At the HSE06 hybrid DFT level, PdAuZn (Cm) shows an elastic Debye temperature of 249.1 K. At the MACE-MPA-0 (machine-learned potential) level, tetragonal AuCu$_{6}$Zn (P4/mmm, #123) shows an energy of formation of -0.05 eV per atom. At the SevenNet-l3i5+D3(BJ) (machine-learned potential) level, KRbSrZn2Se4 (Cm) shows a bulk modulus of 25 GPa. At the HSE06 hybrid DFT level, cubic Fe$_{2}$NiPb (F-43m, #216) shows a volume of 14.6 Å³ per atom. According to HSE06 hybrid DFT, orthorhombic AgCu$_{2}$Sr$_{2}$ (Immm, #71) has a density of states within about 0.2 eV of the Fermi level of 0.442 states/eV per atom. According to MS1, orthorhombic ordered Nb$_{0.5}$Ta$_{0.5}$Al (Cmmm, #65) has a volume of 16.5 Å³ per atom. At the r2SCAN meta-GGA level, orthorhombic Ge$_{2}$Si$_{2}$Ta$_{3}$Te$_{4}$Zr (Fmm2, #42) (remark: doubtful: it includes the strain energy of another functional's geometry) shows an energy of formation of -0.46 eV per atom. According to DFT (PBEsol), orthorhombic O$_{4}$PtSr$_{2}$ (Cmmm, #65) has a mean electron mass of 1.57 electron masses. At the TASK level, wurtzite BeS (+2% biaxial strain parallel to (0001)) shows a theoretical smallest direct gap of 6.312 eV. At the vdW-DF-cx level, monoclinic ordered Zn$_{0.5}$Cd$_{0.5}$P$_{2}$ (Pc, #7) shows a theoretical band gap of 1.39 eV. At the r²SCAN+SOC level, Sc2SnSe2S2 (Cm) shows a volume of 25.0 Å³ per atom. At the PET-OMAD-S (machine-learned potential) level, cubic C$_{4}$Hf$_{3}$W (Pm-3m, #221) shows an energy of formation of -0.75 eV per atom. At the r2SCAN meta-GGA level, tetragonal PtTa$_{2}$ (I4/mmm, #139) shows a volume of 16.9 Å³ per atom. According to DFT (PBEsol), Ba3Bi2 (P-3m1) has an energy of formation of -0.95 eV per atom. According to r2SCAN meta-GGA, Ti2PdSi2 (P4/mbm) has a volume of 14.7 Å³ per atom. According to DFT (PBEsol), rhombohedral Al$_{3}$GaP$_{3}$Sb (R3m, #160) has a mean electron mass of 0.22 electron masses. According to r2SCAN meta-GGA, cubic AgCuSb (F-43m, #216) (-3% biaxial strain parallel to (001)) has a volume of 19.1 Å³ per atom. At the DFT (PBEsol) level, WC-type MoP ((11-20) in-plane biaxial strain of +3%, no out-of-plane cell relaxation) shows a density of states within about 0.2 eV of the Fermi level of 0.420 states/eV per atom, a mean Fermi velocity of 5.880 10⁵ m/s, an energy relative to the unstrained cell of 44.77 meV/atom and a mean in-plane stress, positive in tension of 15.79 GPa. According to DFT (PBEsol), monoclinic BaK$_{2}$S$_{2}$Se$_{2}$Sn (C2, #5) has a lowest optical phonon at the zone centre (negative if imaginary) of -34.59 cm⁻¹. According to rSCAN, tetragonal CaNNbO$_{2}$ (P4mm, #99) has a theoretical band gap of 2.39 eV. As measured, CaNNbO2 (Pnma) has an optical gap of 1.9 eV (powder, diffuse reflectance onset). At the DFT (PBEsol) level, RbCl2F (P4/mmm) (-0.5% uniaxial strain along [100]) shows a theoretical band gap of 2.25 eV. At the N12 level, MgAl2GeN4 (I-42m) shows a shear modulus (Hill average) of 107.3 GPa, a Young's modulus (Hill average) of 270.5 GPa, an elastic constant C11 of 277.1 GPa, an elastic constant C12 of 134.9 GPa and an elastic constant C13 of 156.2 GPa. At the r2SCAN meta-GGA level, cubic FeSi (Pm-3m, #221) (-1% biaxial strain parallel to (111)) shows a lattice constant a of 2.717 Å, a density of 6.947 g/cm³, a mean distance to the nearest neighbour of 2.343 Å, a shortest distance from Si to its first shell of neighbours of 2.343 Å, a longest distance from Si to its first shell of neighbours of 2.385 Å and a strain normal to the (111) plane of 0.997 %. Experimentally, FeSi (Pm-3m) has a = 2.77 Å (film, X-ray diffraction). Experimentally, unstrained FeSi (cubic, P213) has a density of 6.21 g/cm³. At the r2SCAN meta-GGA level, tetragonal GaSb$_{4}$Y$_{2}$ (P-4m2, #115) (remark: doubtful) shows a resistivity at 300 K of 36.3 μΩ cm.